DFT results

DFT (r2SCAN) run on Zn35MoO36 [Cm] finished: volume per atom = 11.9 A^3/atom
r²SCAN+rVV10 run on Ca4ZnO5 [R-3m] finished: volume per atom = 12.7 A^3/atom
DFT (r2SCAN) run on Ta2OsB2 [P4/mnc] finished: volume per atom = 11.8 A^3/atom
DFT (r2SCAN) run on Gd15Bi16InO48 [R3] finished: volume per atom = 15.8 A^3/atom
r²SCANh run on BaLa7Ti8Sb8O48 [C2] finished: volume per atom = 13.7 A^3/atom
DFT (r2SCAN) run on CoRh2Se4 [C2/m] finished: volume per atom = 18.6 A^3/atom
DFT (r2SCAN) run on Tl2SnSe4 [P21/c] finished: volume per atom = 33.9 A^3/atom
DFT (r2SCAN) run on Ge2N3H [Cmc21] finished: volume per atom = 11.6 A^3/atom
r²SCAN+U+rVV10 run on Ba2VO4 [P21/c] finished: volume per atom = 17.0 A^3/atom
DFT (r2SCAN) run on Pd18Ge9F [P3], nonmagnetic calculation finished: volume per atom = 15.0 A^3/atom
DFT (r2SCAN) run on Ir7TcN16 [P1] finished: volume per atom = 9.2 A^3/atom
DFT (r2SCAN) run on magnesium silver antimonide [F-43m] finished: volume per atom = 23.0 A^3/atom; vs measured: MgAgSb (I-4c2): volume 22.27 Å³/atom (diffraction)
r²SCAN+rVV10 run on ordered VSe1.5S0.5 [Pm] finished: volume per atom = 19.6 A^3/atom
DFT (r2SCAN) run on NbNi2Ir [Cmcm] finished: volume per atom = 13.0 A^3/atom
DFT (r2SCAN) run on O3-NaScO2 finished: volume per atom = 11.7 A^3/atom; vs measured: volume 11.77 Å³/atom (diffraction)
r²SCAN+rVV10 run on Y2Cd [I4/mmm] finished: volume per atom = 28.3 A^3/atom
DFT (r2SCAN) run on BiAlO2 [P63/mmc] finished: volume per atom = 13.6 A^3/atom
r²SCAN+U run on ZrTi2O6 [P1] finished: volume per atom = 10.9 A^3/atom
DFT (r2SCAN) run on GdYAl [Pnma] finished: volume per atom = 27.0 A^3/atom
DFT (r2SCAN) run on Sc3Au2In3 [P-62m] finished: volume per atom = 21.1 A^3/atom
r²SCAN+rVV10 run on BiMg2O2(AsO4) [Cmcm] finished: volume per atom = 12.9 A^3/atom
DFT (r2SCAN) run on RbVN2 [I-42d] finished: volume per atom = 17.1 A^3/atom
r²SCAN+rVV10 run on Ti3Ge [I-4] finished: volume per atom = 16.6 A^3/atom
DFT (r2SCAN) run on Ca4FeZr4Ge7O28 [P1] finished: volume per atom = 13.5 A^3/atom